Calculated properties

Q: What does PBEsol give for SrZnAsF (P4/nmm) (same cell size and shape as BaZnAsF) (remark: doubtful)?
A: The lowest ω_opt(Γ) (< 0 if imaginary) is 49.53 1/cm.

Task: estimate the TPSSh result for SrHfO3 (strontium hafnium oxide) (Cmcm) (+1% isotropic strain within the (001) plane).
Answer: computed E_gap 5.0 eV
As measured, unstrained SrHfO3 (cubic perovskite, Pm-3m) has a band gap of 6.1 eV.

Task: estimate the PET-OMat-S (machine-learned potential) result for Cu4SnPbTe6 (Cm).
Answer: polycrystalline transverse sound velocity 1.495 km/s and Θ_D (elastic) 161.4 K

Q: What does LDA give for AlAs (aluminium arsenide) (P42/mnm) (-3.6% uniaxial deformation along [110])?
A: The computed E_gap is 1.0 eV.
Experiment gives unstrained AlAs (phase not stated) a band gap of 2.23 eV (4 K, indirect).

Q: What does r2SCAN give for Hf2GeSiO8 (Cmm2)?
A: The direction-averaged hole mass m_h (harmonic mean) is 2.021 m_e.

Q: What does BEEF-vdW give for rhombohedral diarsenic tritelluride (-1.6% isotropic strain within the (0001) plane)?
A: The strain energy per atom is 3.775 meV/atom and the avg. in-plane stress (+ = tension) is -1.288 GPa.

Task: estimate the RS-DDH result for Y2Sc2AlN5 (R-3m).
Answer: computed E_g (direct) 2.031 eV

Q: What does PBEsol+DMFT give for MnCo4Ga3 (R-3m)?
A: The largest long-lived d-shell local moment in the paramagnetic state is 3.418 μ_B and the maximum instantaneous local moment of a d shell is 3.601 μ_B.

Task: estimate the BEEF-vdW result for Sc2Zr2FeRuCo2 (I4mm).
Answer: D(E) averaged from about 0.4 eV below to about 0.4 eV above E_F 0.551 states/eV per atom

Q: What does HSE06 give for Ba2SSe (R3m)?
A: The computed E_g (direct) is 3.266 eV.

Task: estimate the TM result for Sr3VBiO8 (R3m).
Answer: formation energy per atom -2.4 eV atom⁻¹

Q: What does r2SCAN give for Rh5Zn (Cmmm)?
A: The D(E) averaged from about 0.2 eV below to about 0.2 eV above E_F is 1.254 states/eV per atom.

Q: What does evGW0@PBEsol give for CaMoO4 (P2/c)?
A: The computed E_gap is 5.3 eV.
In experiments on CaMoO4 (tetragonal scheelite, I41/a), the band gap is 3.79 eV (powder, UV-vis diffuse reflectance).

Task: estimate the rev-vdW-DF2 result for Ag2SnSTe2 (P3m1).
Answer: D(E) averaged from about 0.2 eV below to about 0.2 eV above E_F 0.665 states/eV per atom

Task: estimate the LDA result for TaZrCN (P63mc).
Answer: D(E) averaged from about 0.2 eV below to about 0.2 eV above E_F 0.254 states/eV per atom

Q: What does PBEsol give for Y2AuCu (P4/mmm)?
A: The lowest ω_opt(Γ) (< 0 if imaginary) is 14.61 1/cm.

Task: estimate the HSE06 result for TaVSi2Sb2 (P4mm).
Answer: D(E) averaged from about 0.4 eV below to about 0.4 eV above E_F 0.156 states/eV per atom

Task: estimate the LDA result for YV2Sn2 (I4/mmm) (same cell size and shape as YV2Ge2).
Answer: D(E) averaged from about 0.2 eV below to about 0.2 eV above E_F 0.437 states/eV per atom

Task: estimate the WC result for SrZnO2 (Cmcm) (remark: doubtful: it includes the strain energy of another functional's geometry).
Answer: formation energy per atom -2.2 eV atom⁻¹

Q: What does HSE06 give for ZnRhCuSi (F-43m) (remark: doubtful: the cell is unstable against strain in DFT)?
A: The second-order elastic constant C11 is 149.5 GPa, the second-order elastic constant C12 is 181.3 GPa and the second-order elastic constant C44 is 58.32 GPa.

Q: What does PBEsol give for Ca3Zn3BiAs2H3 (R3) (remark: doubtful)?
A: The static ε_r is 22.

Task: estimate the r2SCAN result for MnFe2Al (Fm-3m) (remark: not the ground state).
Answer: formation energy per atom 0.0 eV atom⁻¹

Q: What does PET-OMat-S (machine-learned potential) give for Zr2GeSi2 (C2/c)?
A: The lowest ω_opt(Γ) (< 0 if imaginary) is 100.4 1/cm.

Q: What does HSE06 give for La2RuSe (P4/mmm) (remark: without LO-TO splitting)?
A: The maximum zone-center phonon frequency (no LO-TO splitting) is 209 1/cm.

Q: What does AM05 give for GaAl4P5 (I-4)?
A: The direction-averaged hole mass m_h (harmonic mean) is 0.313 m_e.

Q: What does HSE06 give for PtAgCu2 (Cmmm)?
A: The D(E) averaged from about 0.2 eV below to about 0.2 eV above E_F is 0.215 states/eV per atom and the mean Fermi speed is 10.26 10⁵ m/s.

Q: What does rVV10 give for SmYO2Br2 (Imma) ((001) biaxial strain, ε_∥ = +1%, ε_⊥ = 0)?
A: The computed E_gap is 0.0 eV.

Q: What does vdW-DF2 give for PtAg3 (Pm-3m) (+2% uniaxial strain along [001], other dimensions held) (remark: without LO-TO splitting)?
A: The maximum zone-center phonon frequency (no LO-TO splitting) is 134 1/cm.

Q: What does r2SCAN give for Hg3WN4 (I-42m)?
A: The average volume per atom is 16 Å³/atom.

Task: estimate the r2SCAN result for Cu3As2O8 (P-1) (remark: not the ground state).
Answer: formation energy per atom -1.1 eV atom⁻¹
Experiment gives Cu3As2O8 (P21/c) a formation enthalpy of -1522.6 kJ/mol (298 K).

Task: estimate the r2SCAN result for HgBe3S3Se (R3m) (-1% uniaxial deformation along [11-20]).
Answer: computed E_g (direct) 1.553 eV

Q: What does PBEsol0 give for CdZn4S4Te (R3m)?
A: The computed E_g (direct) is 1.668 eV.